At the r2SCAN0 level, BaZn7Pd8F48 [R-3] shows a formation energy of -2.02 eV/atom.
At the r2SCANh level, Al15Ga16Si2As31 [R3m, No. 160] shows a formation energy of -0.53 eV/atom.
According to r2SCAN+U, Ni2GeO4 [Pnma] has a formation energy of -1.54 eV/atom.
According to r2SCAN, Nb3Zn [P4/nmm] has a formation energy of 0.03 eV/atom.
At the r2SCAN level, CaLaPt4 [F-43m] shows a formation energy of -1.11 eV/atom.
According to r2SCAN+D4, HfCl2 [P63/mmc, No. 194] has a formation energy of -1.85 eV/atom.
According to HSE06, LiZnAlSb2 [P-4m2] has a formation energy of -0.34 eV/atom.
According to r2SCAN+rVV10, PtSr2O3 [Pmm2, No. 25] has a formation energy of -2.26 eV/atom.
According to r2SCAN+rVV10, Rb31Ga(BF4)2Br24Cl6 [R3m] has a formation energy of -2.19 eV/atom.
At the HSEsol level, spinel Co2ZnS4 shows a formation energy of -0.71 eV/atom.
According to r2SCAN+rVV10, OsDy6O12 [R-3, No. 148] has a formation energy of -3.42 eV/atom.
According to r2SCAN, Co4Fe3Ge [P4/mmm, No. 123] has a formation energy of -0.21 eV/atom.
According to r2SCAN, Al2Hg2Pd2Ni [Cmmm, No. 65] has a formation energy of -0.53 eV/atom.
At the r2SCAN+U+rVV10 level, V6Ni4Ca5O24 [I4122, No. 98] shows a formation energy of -2.54 eV/atom.
According to PBEsol, Pt8K2P [Amm2, No. 38] has a formation energy of -0.19 eV/atom.
At the r2SCAN level, Zr3AgHg2 [Cmmm] shows a formation energy of -0.18 eV/atom.
At the r2SCAN level, Fe3W2Si [P63/mmc, No. 194] shows a formation energy of -0.15 eV/atom.
At the r2SCAN level, AlZnLiTeO6 [Pna21, No. 33] shows a formation energy of -1.94 eV/atom.
At the r2SCAN level, CuV3N2 [P-6m2] shows a formation energy of -0.78 eV/atom.
At the r2SCAN level, Zn3Ir2Nb2Mg [I-42d, No. 122] shows a formation energy of -0.37 eV/atom.
At the r2SCANh level, Sn6RhGa16SbO40 [P1, No. 1] shows a formation energy of -1.88 eV/atom.
At the r2SCAN level, Ga2Au3Ag3Cu [P-62m, No. 189] shows a formation energy of -0.08 eV/atom.
At the r2SCAN level, HgBaSe2 [Cmc21, No. 36] shows a formation energy of -1.35 eV/atom.
Experiment gives Rh2Y (Fd-3m) a formation enthalpy of -196.2 kJ/mol (powder, direct synthesis calorimetry at 1473 K). According to r2SCAN, Rh2Y [Fd-3m, No. 227] has a formation energy of -0.78 eV/atom.
According to r2SCAN, L21 TaCo2Si has a formation energy of -0.35 eV/atom.
According to r2SCAN, AlTaCo2 [Fm-3m, No. 225] (no spin) has a formation energy of -0.33 eV/atom.
According to r2SCAN, Ru8LaSr2CsAs8 [P4/mmm, No. 123] has a formation energy of -0.72 eV/atom.
At the r2SCAN+rVV10 level, AlBe6Cd8LiTe16 [P-4, No. 81] shows a formation energy of -0.51 eV/atom.
According to r2SCANh, CuNa4Cl5 [P21/m, No. 11] has a formation energy of -1.80 eV/atom.
At the r2SCAN level, V5Mn4Fe2 [I4/mmm] shows a formation energy of -0.20 eV/atom.
At the HSE06 level, Ga2MgO4 [R-3, No. 148] shows a formation energy of -2.23 eV/atom.
According to HSE06+D3, SnCdLiNaS4 [P2/c, No. 13] has a formation energy of -0.98 eV/atom.